Computed values

| crystal | symmetry | theory | result | experiment |
|---|---|---|---|---|
| monoclinic K₂AgHgCl₆ | No. 14 | r2SCAN+rVV10 | volume 26.6 Å³/atom | - |
| Cs5Pb3F15 | P63mc | r2SCAN+rVV10 | volume 20.3 Å³/atom | - |
| CsTaAs2 | C2/c | r2SCAN+rVV10 | volume 35.9 Å³/atom | - |
| K2AgTaS4 | Fddd | HSEsol | formation energy -1.13 eV/atom | - |
| monoclinic WSe₂ | No. 12 | GGA-PBE | formation energy -0.47 eV/atom | WSe2 (P63/mmc): formation enthalpy -185.3 kJ/mol (298 K) |
| Nb2MoAu2 | I4/mmm | r2SCAN meta-GGA | net magnetic moment 0.00 μB/atom | - |
| monoclinic Na₃BaIO₆ | No. 5 | r2SCAN meta-GGA | density 3.92 g/cm³; energy above competing phases 202 meV/atom; cohesive energy 3.65 eV/atom | - |
| monoclinic SbBO₃ | No. 14 | r2SCAN meta-GGA | formation energy -1.95 eV/atom | - |